First-principles data

Crystal	Symmetry	System	Functional	Remark	Result
Al15ZrW8O48	P1	-	hybrid DFT (HSE06)	-	volume 9.4 Å³/atom
BaRu2O6	P-31m	-	hybrid DFT (HSE06)	-	calculated least direct gap 2.27 eV
Mg15 O32 Pd1 Si8	R-3m	-	r²SCAN0	-	calculated band gap 4.87 eV
Gd1 Lu1 O3	Pnma	-	an estimate of Ce³⁺'s light (r²SCAN+U ΔSCF and a learned potential's force constants, scaled to measurement)	-	estimated energy of Ce³⁺'s 5d-4f emission 3.29 eV
Ga2 Si1 Te1	I-42d	neutral Te vacancy (VTe)	DFT (r2SCAN)	-	change of the net moment by a vacancy 0.00 μB
Mg6 O8 Ti1	Fm-3m	-	DFT (r2SCAN)	-	formation energy -3.03 eV/atom
Au1 Ga1 Pd2	I4/mmm	-	r²SCAN+rVV10	-	volume 15.2 Å³/atom
A15 Ta3Sb	-	(211) face	DFT (r2SCAN)	-	work function 3.82 eV
Al1 Ga1 N2	Pna21	-	DFT (r2SCAN)	-	density 4.75 g/cm³; cohesive energy 5.13 eV/atom
Bi1 La31	Pm-3m	-	DFT (r2SCAN)	-	bulk modulus 25 GPa
Mo1 N1 Zr1	P4/nmm	-	DFT (r2SCAN)	-	volume 13.5 Å³/atom
Ba1 O15 V10	Cmce	-	r²SCAN+U	-	formation energy -2.56 eV/atom
ζ-MnZn13	-	(31-1) face	DFT (r2SCAN)	perhaps lowered by a distortion	surface energy 0.80 J/m2
La1 Ru1 Sb2	P4/nmm	-	r²SCAN+rVV10	another defect is cheaper	energy of the cheapest swap of two unlike atoms 2.32 eV
Be1 Mg1 P4 Sn2	I-4	Mg-site Ag (AgMg)	the study of a defect (r²SCAN, against HSE06's band edges)	-	defect's formation energy in mid-gap, under the growth that favours it 0.70 eV; defect's formation energy in mid-gap on its cheapest site, under the growth that favours it 0.70 eV
Y27SbN26	Fm-3m	-	r²SCANh	-	net magnetic moment 0.00 μB/atom
C2 V5	C2/c	-	DFT (r2SCAN)	-	elongation of the equilibrium shape 1.1; flatness of the equilibrium shape 1.059; share of the equilibrium shape on its main form of face 17 %; mean surface energy of the equilibrium shape 3.04 J/m²; formation energy of a 5 nm particle -0.198 eV per atom; sphericity of the equilibrium shape 0.96
TlNbO4	P2/c	(010) surface	DFT (r2SCAN)	-	ionization energy 7.17 eV
Bi1 Sb1 Te3	R3m	interstitial Ni atom (Ni_{i})	r²SCAN+rVV10, against HSE06's band edges	-	defect's donor level, below the conduction-band bottom 0.58 eV; defect's deepest level, from the nearer band edge 0.06 eV
ScGa11Si36C36N12	Cm	-	hybrid DFT (HSE06)	-	calculated band gap 3.53 eV
Bi1 Ga3 In28 O48	P-1	(-111) face	DFT (r2SCAN)	-	surface energy 0.96 J/m2
Rh2 Sn2 Sr3	Pbcm	(100) face	RPBE	-	adsorption energy of H by RPBE -0.61 eV; adsorption energy of S by RPBE -2.26 eV; adsorption energy of H less that of S by RPBE 1.65 eV
In2 O7 Ti2	C2/m	-	DFT (r2SCAN)	-	depth of the self-trapped hole's level 1.70 eV; hole self-trapping energy 0.47 eV; depth of the level of a hole self-trapped on O 1.70 eV
Na2 O9 Sn4	P-3c1	-	DD-RSH-CAM with spin-orbit coupling	-	calculated band gap 4.87 eV
YAlSe3	Pm	(201) surface	DFT (r2SCAN)	perhaps lowered by a distortion	surface energy 0.40 J/m2
C3 Hf4	C2/m	-	DFT (r2SCAN)	-	net magnetic moment 0.00 μB/atom
lead cyanamide	Pnma	-	r²SCAN+rVV10	-	formation energy 0.03 eV/atom
Hf2 Mn1	Fd-3m	-	DFT (r2SCAN)	-	formation energy -0.06 eV/atom
double perovskite Sr2InOsO6	-	-	DFT (r2SCAN)	-	volume 13.1 Å³/atom
Co13 Fe2	C2/m	(10-1) face	DFT (r2SCAN)	-	work function 4.29 eV
Ba24 O36 Sr11 Ti1	P1	-	DFT (r2SCAN)	-	bulk modulus 75 GPa
FeSi-type TcSi	-	(321) face	DFT (r2SCAN)	-	surface energy 2.65 J/m2